Within MACE-MPA-0 (machine-learned potential), As$_{2}$O$_{5}$ in Fdd2 (biaxially strained by -2.4% in the (100) plane) is found to have a strain energy per atom of 2.427 meV/atom and a direction-averaged in-plane stress σ$_{ip}$ (positive for tension) of -0.988 GPa.
Within PBE, intermetallic PtNi$_{4}$CuAl$_{6}$ in Pm (uniaxially strained by +0.5% along [010]) is found to have a density of states N(E) averaged over approximately E$_{F}$ ± 0.4 eV of 0.328 states/eV per atom.
Ba$_{2}$ZrTiO$_{6}$ (barium zirconium titanium oxide) in Fm$\bar{3}$m (Fm-3m starting geometry) was studied in revPBE, where its calculated electronic band gap equals 2.42 eV. Experiment gives Ba2ZrTiO6 (alloy, Pm-3m) a band gap of 3.3 eV (diffuse reflectance).
AsNbP$_{2}$TaW in Cm was studied in SCAN, where its density of states N(E) averaged over approximately E$_{F}$ ± 0.4 eV equals 0.297 states/eV per atom.
monoclinic ZrO2 in P21/c was studied in PBEsol (remark: doubtful: it includes the strain energy of another functional's geometry), where its formation enthalpy equals -3.54 eV per atom. In the lab, it shows a formation enthalpy of -1094 kJ/mol (α, 298 K).
Within PBE, rock-salt AlAs is found to have a ρ of 4.532 g/cm3, an average nearest-neighbor distance of 2.653 angstrom, an a-axis lattice constant of 5.305 angstrom and a shortest interatomic distance involving Al of 2.653 angstrom. Experiment gives AlAs (F-43m) a density of 3.73 g/cm³ (300 K).
intermetallic PdAu$_{3}$ in P$\bar{6}$m2 was studied in CHGNet 0.3.0 (machine-learned potential), where its cell volume per atom equals 17.4 Å^3/atom.
hexagonal close-packed Ir (biaxially strained by -2% in the (0001) plane) was studied in MEAM (force field), where its cell volume per atom equals 13.7 Å^3/atom. In experiments on unstrained Ir (Fm-3m), the volume is 14.15 Å³/atom (diffraction).
Within PBE+D3(BJ), Sn2ZnO3 in P4/nmm (at 1 GPa) is found to have a calculated electronic band gap of 0.00 eV.
Ba$_{2}$Ta$_{2}$O$_{7}$ (barium tantalum oxide) in Fd$\bar{3}$m was studied in revPBE, where its hole effective mass (harmonic mean over directions) equals 1.018 m_e.
intermetallic Zr$_{2}$V$_{3}$Ni in R$\bar{3}$m was studied in WC, where its calculated electronic band gap equals 0.00 eV.
Sr$_{2}$HfSnO$_{6}$ (strontium hafnium tin oxide) in P4/m (uniaxially strained by +0.8% along [100]) was studied in SevenNet-0 (machine-learned potential), where its cell volume per atom equals 13.9 Å^3/atom.